Simulation summary

alpha-Ti3SiC2 by optB88-vdW → volume 12.1 Å3/atom; vs experiment: volume 12.06 Å³/atom (diffraction)
LiNbO3-type TaLiO3 by PBEsol → longitudinal elastic wave velocity 5.74 km/s, shear wave velocity 3.44 km/s, Debye temp. 517 K; vs experiment: longitudinal speed of sound 6.19 km/s (acoustic velocity for backward Brillouin scattering), transverse speed of sound 3.514 km/s (trigonal, 298 K, Hill average of single-crystal elastic constants), Debye temperature 452 K (single crystal, diffraction)